We ran GGA-PBE on CrCo2Al (Fm-3m, #225) and found that its density of states N(E) averaged over approximately EF ± 0.2 eV is 0.910 states/eV per atom, its mean Fermi velocity ⟨vF⟩ is 1.349 10⁵ m/s, its spin polarisation of the electronic states near the Fermi level is 99.59 % and its largest single-site spin moment (m_max) is 1.444 Bohr magnetons.
When IrCu2Ni (P3m1, #156) is calculated with GGA-PBEsol, the density of states N(E) averaged over approximately EF ± 0.2 eV is 1.124 states/eV per atom, the spin polarisation of the electronic states near the Fermi level is -31.70 % and the largest single-site spin moment (m_max) is 0.665 Bohr magnetons.
When PbSnTe2 (Pmma) (+1% biaxial strain in the (001) plane, other dimensions held) is calculated with WC (remark: doubtful), the density of states N(E) averaged over approximately EF ± 0.2 eV is 0.092 states/eV per atom.
We ran GGA-PBEsol on SnGe9 (Imm2, #44) (+0.8% strain applied along the [001] axis) and found that its density of states N(E) averaged over approximately EF ± 0.2 eV is 0.034 states/eV per atom, its strain-induced change in total energy is 0.335 meV/atom and its uniaxial normal stress (compression negative) is 0.657 GPa.
When PdPt3 (Pmmm, #47) is calculated with GGA-PBEsol, the density of states N(E) averaged over approximately EF ± 0.2 eV is 1.804 states/eV per atom and the mean Fermi velocity ⟨vF⟩ is 3.065 10⁵ m/s.
We ran r2SCAN+rVV10 on MoReTe4 (P-6m2, #187) and found that its density of states N(E) averaged over approximately EF ± 0.2 eV is 0.317 states/eV per atom, its spin polarisation of the electronic states near the Fermi level is 77.77 % and its largest single-site spin moment (m_max) is 1.005 Bohr magnetons.
When WMoN2 (Pmm2, #25) ([001]–[100] shear strain: +4.5%) is calculated with GGA-PBEsol, the density of states N(E) averaged over approximately EF ± 0.2 eV is 0.518 states/eV per atom, the strain-induced change in total energy is 14.83 meV/atom and the τ_shear is 10.38 GPa.
We ran WC on Fe2PtNi (Pmmm, #47) (biaxial ε∥ = +1.6%, (010) plane) and found that its density of states N(E) averaged over approximately EF ± 0.2 eV is 0.648 states/eV per atom, its mean Fermi velocity ⟨vF⟩ is 3.879 10⁵ m/s, its spin polarisation of the electronic states near the Fermi level is -46.36 % and its largest single-site spin moment (m_max) is 2.681 Bohr magnetons.
We ran GGA-PBEsol on body-centered cubic silicon (Im-3m, #229) and found that its density of states N(E) averaged over approximately EF ± 0.2 eV is 0.455 states/eV per atom, its mean Fermi velocity ⟨vF⟩ is 18.13 10⁵ m/s and its energy relative to the Pm-3m phase is 142.4 meV/atom.
We ran PBE+D3(BJ) on AgAu2Bi (F-43m) and found that its density of states N(E) averaged over approximately EF ± 0.2 eV is 0.393 states/eV per atom and its mean Fermi velocity ⟨vF⟩ is 10.06 10⁵ m/s.
When HfZrTiN3 (P3m1, #156) (+0.8% strain applied along the [11-20] axis) is calculated with GGA-PBEsol, the density of states N(E) averaged over approximately EF ± 0.2 eV is 0.342 states/eV per atom, the strain-induced change in total energy is 0.761 meV/atom and the uniaxial normal stress (compression negative) is 3.031 GPa.
We ran r²SCAN on InBPAs (R3m, #160) (keeping the GaBPAs lattice) and found that its density of states N(E) averaged over approximately EF ± 0.2 eV is 0.167 states/eV per atom and its mean Fermi velocity ⟨vF⟩ is 4.093 10⁵ m/s.
When MoP (P-6m2) is calculated with LDA+SOC, the density of states N(E) averaged over approximately EF ± 0.2 eV is 0.410 states/eV per atom and the mean Fermi velocity ⟨vF⟩ is 5.943 10⁵ m/s.
We ran PBEsol+U on La2TiCoO6 (Fm-3m, #225) (external pressure of 16 GPa) and found that its density of states N(E) averaged over approximately EF ± 0.2 eV is 0.402 states/eV per atom, its spin polarisation of the electronic states near the Fermi level is -99.83 % and its largest single-site spin moment (m_max) is 2.685 Bohr magnetons. Experimentally, La2TiCoO6 (P21/c) at ambient pressure has an ordered moment of 2.88 μB (for Co, 1.5 K, neutron powder diffraction).
We ran optB88-vdW on SrCaHfAlO6 (F-43m, #216) (biaxial ε∥ = -3%, (001) plane) and found that its density of states N(E) averaged over approximately EF ± 0.2 eV is 0.426 states/eV per atom.
We ran GGA-PBEsol on L12 Pd3Au (Pm-3m) (+1% biaxial strain in the (110) plane) and found that its density of states N(E) averaged over approximately EF ± 0.2 eV is 1.282 states/eV per atom, its strain-induced change in total energy is 2.638 meV/atom and its direction-averaged in-plane stress σip (positive for tension) is 2.727 GPa.
We ran DFT-LDA on NiCu2Li (P4/mmm) and found that its density of states N(E) averaged over approximately EF ± 0.2 eV is 0.455 states/eV per atom, its mean Fermi velocity ⟨vF⟩ is 5.177 10⁵ m/s, its Voigt–Reuss–Hill shear modulus is 52.86 GPa, its Young's modulus E in the Hill approximation is 141.1 GPa, its C11 is 182.6 GPa and its C12 is 106.3 GPa.
When RhCoPtAl3 (P4mm, #99) is calculated with r²SCAN, the density of states N(E) averaged over approximately EF ± 0.2 eV is 0.301 states/eV per atom, the spin polarisation of the electronic states near the Fermi level is 25.40 % and the largest single-site spin moment (m_max) is 1.062 Bohr magnetons.
We ran GGA-PBE on TaW2 (Fmmm, #69) and found that its density of states N(E) averaged over approximately EF ± 0.2 eV is 0.438 states/eV per atom and its mean Fermi velocity ⟨vF⟩ is 7.792 10⁵ m/s.
We ran RPBE on Ga4PbSi (R3m, #160) and found that its density of states N(E) averaged over approximately EF ± 0.2 eV is 0.421 states/eV per atom.
We ran r²SCAN on Ag2HgTiO4 (P-3m1, #164) and found that its density of states N(E) averaged over approximately EF ± 0.2 eV is 0.947 states/eV per atom.
When TaNb2N3 (Immm) (at 6 GPa) is calculated with GGA-PBEsol, the density of states N(E) averaged over approximately EF ± 0.2 eV is 0.448 states/eV per atom.
When tin triphosphide (SnP3) (R-3m, #166) is calculated with r²SCAN, the density of states N(E) averaged over approximately EF ± 0.2 eV is 0.214 states/eV per atom.
We ran MS2 on TiPtAl2 (Pmn21, #31) and found that its density of states N(E) averaged over approximately EF ± 0.2 eV is 0.648 states/eV per atom.
We ran LAK on Hf5MoC4 (P-3m1, #164) and found that its density of states N(E) averaged over approximately EF ± 0.2 eV is 0.341 states/eV per atom.
When SrAl4 (I4/mmm, #139) is calculated with GGA-PBE, the density of states N(E) averaged over approximately EF ± 0.2 eV is 0.247 states/eV per atom.
When ScCo3B2 (P6/mmm, #191) (+1.5% biaxial strain parallel to (11-20), zero out-of-plane strain) is calculated with GGA-PBE, the density of states N(E) averaged over approximately EF ± 0.2 eV is 0.592 states/eV per atom, the strain-induced change in total energy is 7.436 meV/atom and the direction-averaged in-plane stress σip (positive for tension) is 7.462 GPa.
We ran GGA-PBEsol on Cu (Fm-3m) and found that its density of states N(E) averaged over approximately EF ± 0.2 eV is 0.299 states/eV per atom and its mean Fermi velocity ⟨vF⟩ is 10.87 10⁵ m/s.
We ran DFT-LDA on zinc phosphide (Zn3P2) (P-3m1, #164) and found that its density of states N(E) averaged over approximately EF ± 0.2 eV is 0.214 states/eV per atom.
When monoclinic cobalt monogermanide is calculated with PW91, the density of states N(E) averaged over approximately EF ± 0.2 eV is 0.547 states/eV per atom.
When YAuCu4 (F-43m, #216) (biaxial ε∥ = +4.5%, (001) plane) is calculated with GGA-PBE, the density of states N(E) averaged over approximately EF ± 0.2 eV is 0.505 states/eV per atom, the strain-induced change in total energy is 23.86 meV/atom and the direction-averaged in-plane stress σip (positive for tension) is 5.545 GPa.
We ran r²SCAN on Si3GeSn2 (Imm2) (+1% biaxial strain in the (001) plane) (remark: doubtful) and found that its density of states N(E) averaged over approximately EF ± 0.2 eV is 0.035 states/eV per atom.